Calculated properties

Crystal, Symmetry, Case, measured, Theory, Theoretical Eg [eV]
Ba4SnSiO8, Pm, -, -, HISS, 5.71
ZrAuCuIn, F-43m, cell parameters taken from ZrIrCuIn, -, rSCAN, 0.00
Y3PtZn2, P-3m1, cell parameters taken from Sc3PtZn2, -, optB86b-vdW, 0.00
Ti3AgN, P63/mmc, -, -, HSE06, 0.00
Ag2VPO6, C2/m, ε_biax = +1% in the (010) plane, -, DD-r2SCANH, 3.98
Cs2SrMg2S4, C2/m, "(001) plane strained biaxially by +1.6%, remaining dimensions unchanged", -, DD-PBE0, 4.50
Mo2SnS6, P-3m1, -, -, M06-SX, 0.00
AsSBr, P21/m, -, "AsSBr (phase not stated): band gap 2.5 eV (thermal gap from conductivity, conductivity versus temperature)", vdW-DF3-opt1, 1.16
Ge2BiSbSe5, Cm, -, -, HSE06, 0.38
In5NP4, R3m, uniaxial [0001] strain of +3%, -, LDA, 0.00
SnCl3, R-3, -, -, r2SCAN+D3(BJ), 3.12
ordered Mg0.25Hg0.75S0.5Se0.25Te0.25, Cm, -, -, HSE06, 0.46
ordered OsAl0.5In0.5O4, P-1, -, -, optPBE-vdW, 0.00
cubic perovskite BaZrO3, -, +2% axial strain along [001] at fixed cross-section, "unstrained BaZrO3 (cubic perovskite, Pm-3m): band gap 5.3 eV", B3PW91, 4.79
MnAlGe, Pnma, -, "MnAlGe (P4/nmm): band gap 0 eV (metallic, no gap)", HSE06, 1.69
CuInAl3GaO8, R3m, -0.5% biaxial strain in the (0001) plane, -, HSE06, 1.51